- tetragonal WTiO4 (I-4m2), at a pressure of 5 GPa: DFT (PBEsol) calculated energy band gap 0.00 eV
- hexagonal manganese telluride (MnTe) (P63/mmc): PET-OMat-S (machine-learned potential) (remark: doubtful: it relaxed to a cell whose proportions differ from the given one's by over 8%) average volume per atom 23.3 Å³/atom; vs measured: MnTe (Fm-3m): volume = 26.73 Å³/atom (diffraction)
- Ca2MoCrO6 (P4/mmm): PBE+U largest single-site spin moment (m_max) 2.830 μ_B
- trigonal CaZn2Sb2 (P-3m1), under biaxial strain of +3% in the (0001) plane: DFT (LDA) strain along the (0001) plane normal -2.313 %
- α-tin monoxide, initial space group P4/nmm: DFT (LDA) calculated energy band gap 0.00 eV; vs measured: band gap = 0.7 eV
- trigonal Al2AsBi (P3m1), in the Al2AsSb lattice: PET-MAD-S 1.6 (machine-learned potential) bulk modulus B 65 GPa
- mullite-type Bi2Al4O9: DFT (PBEsol) average volume per atom 11.9 Å³/atom; vs measured: volume = 11.91 Å³/atom (diffraction)
- RuRhCo2 (P3m1): DFT (LDA) wavenumber of the lowest-lying optical phonon at the Brillouin zone centre (negative if imaginary) 130.4 cm-1
- triclinic Na4TeO5 (P-1), under biaxial strain of -2.4% in the (100) plane: DFT (PBE) calculated energy band gap 2.07 eV
- rhombohedral LiMoSO (R3m), at a pressure of 10 GPa: DFT (PBEsol) near-Fermi-level density of states (DOS, window half-width ≈ 0.2 eV) 0.370 states/eV per atom, average v_F 4.698 10⁵ m/s
- tetragonal HZO (HfZrO4) (P-4m2): PET-MAD-S 1.6 (machine-learned potential) average volume per atom 11.2 Å³/atom
- tetragonal Na2Ti2Sb2O (I4/mmm), under biaxial strain of -1.2% in the (001) plane: DFT (PBE) near-Fermi-level density of states (DOS, window half-width ≈ 0.2 eV) 0.525 states/eV per atom, degree of spin polarisation around E_F -14.61 %, largest single-site spin moment (m_max) 0.115 μ_B, E_strain 2.844 meV/atom, ⟨σ_∥⟩ (tension positive) -1.765 GPa
- hexagonal GeC3 (P-6m2): PBE+D3(BJ) (remark: doubtful) C11 370.6 GPa, C12 368.9 GPa, C13 -2.30 GPa, C33 25.34 GPa, C44 -0.25 GPa
- monoclinic yttrium orthoaluminate (YAlO3) (C2/m): PBE0@PBE calculated E_g^dir 6.728 eV
- rhombohedral PdNiSi4 (R-3m): MACE-MPA-0 (machine-learned potential) wavenumber of the lowest-lying optical phonon at the Brillouin zone centre (negative if imaginary) -30.18 cm-1
- 10H-ZnS (P63mc), +1.5% biaxial strain in the (0001) plane: DFT (PBEsol) electron effective mass m* 0.17 mₑ; vs measured: unstrained ZnS (phase not stated): electron mass = 0.27 m_e
- wurtzite AlAs (P63mc): DFT (LDA) calculated energy band gap 1.75 eV; vs measured: AlAs (phase not stated): band gap = 2.24 eV (4 K)
- monoclinic Ta2NbWO8 (C2/m), under biaxial strain of -1.2% in the (001) plane: DFT (PBE) average volume per atom 11.7 Å³/atom
- hexagonal antiperovskite NaBa3N: optB88-vdW (remark: doubtful) near-Fermi-level density of states (DOS, window half-width ≈ 0.2 eV) 0.658 states/eV per atom
- rhombohedral ScIn2GaO6 (R3), +2% biaxial (0001) strain at constant perpendicular cell length: DFT (PBE) electron effective mass m* 0.25 mₑ
- orthorhombic HfZr2TiN4 (Imm2), under biaxial strain of +1.5% in the (001) plane: DFT (PBE) near-Fermi-level density of states (DOS, window half-width ≈ 0.2 eV) 0.316 states/eV per atom, E_strain 8.390 meV/atom, ⟨σ_∥⟩ (tension positive) 7.781 GPa
- cubic manganese (Mn) (Im-3m): DFT (PBE) near-Fermi-level density of states (DOS, window half-width ≈ 0.2 eV) 2.040 states/eV per atom, average v_F 2.632 10⁵ m/s, degree of spin polarisation around E_F 52.37 %, largest single-site spin moment (m_max) 0.808 μ_B; vs measured: Mn (γ): ordered moment = 2.3 μB (for Mn, antiferromagnetic state)
- tetragonal YSc2InN4 (I-4m2), in the YSc2GaN4 lattice: DFT (PBEsol) calculated E_g^dir 0.602 eV
- orthorhombic Fe3Pt2Ni3 (Pmmm), under biaxial strain of -0.5% in the (010) plane: EAM (force field) E_strain 0.239 meV/atom, ⟨σ_∥⟩ (tension positive) -0.664 GPa